Simulation summary

r²SCAN predicts that TiCoZn2 intermetallic (I4/mmm, No. 139) has a density of 7.40 g/cm³, an energy above competing phases of 119 meV/atom, a cohesive energy of 3.22 eV/atom and a states at Fermi level of 0.36 per eV per atom.

r²SCAN predicts that the cadmium beryllium oxide Cd3BeO4 (Pnma, No. 62) has a shear modulus of 29 GPa and a Young's modulus of 81 GPa.

the study of a defect in HSE06 (with r²SCAN+rVV10's lattice and size correction) gives F_S in S8Si3Zr (P2_1, No. 4) a F's donor level below the conduction-band bottom, by HSE06 of 0.10 eV and a defect's deepest level by HSE06, from the nearer band edge of 0.10 eV.

r²SCAN gives the gallium hafnium nitride GaHfN2 (P3m1, No. 156) an energy of formation of -0.88 eV per atom.

r²SCAN+U+rVV10 gives O12Si3V2Y2 (C2/c, No. 15) a net moment of 0.00 μB per atom.

r²SCAN gives the aluminum molybdenum nitride Al2Mo3N6 (P6_322, No. 182) a net moment of 0.00 μB per atom.

r²SCAN predicts that MgAl2GeO6 (R3) has a net moment of 0.00 μB per atom.

a learned potential, on slabs that it relaxed and DFT didn't predicts that Ca3Fe2Si3O12 (Ia-3d) has a mean surface energy of the equilibrium shape, from slabs that a learned potential relaxed and DFT didn't of 1.89 J/m², a share of the equilibrium shape on its main form of face, from slabs that a learned potential relaxed and DFT didn't of 65 %, a flatness of the equilibrium shape, from slabs that a learned potential relaxed and DFT didn't of 1, an elongation of the equilibrium shape, from slabs that a learned potential relaxed and DFT didn't of 1 and a sphericity of the equilibrium shape, from slabs that a learned potential relaxed and DFT didn't of 0.97.

r²SCAN+rVV10 gives Na5InTe3 (P21/c) a net moment of 0.00 μB per atom.

r²SCAN+rVV10 predicts that the magnesium indium nitride Mg2InN (P6_3/mmc, No. 194) has a shear modulus of 24 GPa and a Young's modulus of 64 GPa.

r²SCAN predicts that Sc3O (R-3m) (remark: the magnetic order is undecided) has a largest atomic moment of 0.44 μB, a magnetisation of 0.19 T and a size of the spin polarisation at Fermi level of 7 %.

r²SCAN+rVV10 gives Li19Ga8C48 (P3m1) a volume of 10.2 Å³ per atom.

r²SCAN predicts that Ba4MgAu5 intermetallic (P2_1/m, No. 11) has a density of 8.34 g/cm³, an energy above competing phases of 35 meV/atom, a cohesive energy of 3.43 eV/atom and a states at Fermi level of 0.63 per eV per atom.

r²SCAN+rVV10 predicts that ordered Sb2Te0.5Se2.5 (R-3m, No. 166) has an energy of formation of -0.23 eV per atom.

r²SCAN predicts that PbLu2S4 (Pnma) has a theoretical band gap of 2.31 eV.

HSE gives Mo8O48Rb8Sb6TeW (C2, No. 5) a theoretical band gap with spin-orbit coupling of 1.70 eV.

r²SCAN+rVV10 predicts that the niobium molybdenum technetium sulfide NbMoTcS6 (P6_3/m, No. 176) has a net moment of 0.00 μB per atom.

r²SCAN gives Sc4Si3 (I-43d) a mean energy of a set of vacancies of 2.44 eV.

Measurements on BaO4S (Pnma) find a volume of 14.45 Å³/atom (diffraction). r²SCAN gives BaO4S (I4_1/amd, No. 141) a volume of 14.4 Å³ per atom.

r²SCAN gives interstitial O in Ca20Si8O33(CO3)3 (P1) a binding energy of one added O atom of 0.48 eV and a volume that one added O atom takes up of 3.2 Å³.

r²SCAN predicts that Ag3Al2Au6MgO6 (10-1) (Cm, No. 8) has a surface energy of 0.87 J/m².

r²SCAN predicts that a (10-11)-oriented surface of nickel rhodium selenide Ni3RhSe8 (R-3, No. 148) has a surface energy of 0.44 J/m².

r²SCAN+U predicts that MgNaO6WY (P2_1, No. 4) has a theoretical least direct gap of 4.18 eV.

HSE gives the lithium nickel tantalum oxide Li10Ni9Ta4O24 (P1, No. 1) a theoretical least direct gap of 5.17 eV.

r²SCAN gives As3HfO16Sc3Si (P-4m2, No. 115) a volume of 11.3 Å³ per atom.

r²SCAN+D4 gives V_Se^{0} in Ge2PtSe6 (C2/m, No. 12) a change of the net moment by a vacancy of 0.00 μB.

r²SCAN+rVV10 predicts that a (20-21)-oriented surface of Li7MgBi intermetallic (P3m1, No. 156) has a surface energy of 0.63 J/m².

r²SCAN+rVV10 gives Ag2MgSn2Cl8 (C2) a shear modulus of 10 GPa and a Young's modulus of 27 GPa.

r²SCAN gives ClMg2N (0001) (R-3m, No. 166) an ionization potential of 5.84 eV.

HSE predicts that As3GaIn2Te3Zn3 (Pmm2, No. 25) has a theoretical least direct gap of 1.24 eV.

r²SCAN+rVV10 predicts that Ag8B7BeGdHg15Se32 (P-4, No. 81) has an energy of formation of -0.24 eV per atom.

r²SCAN predicts that Ta2NbC2S (P63/mmc) has a net moment of 0.00 μB per atom.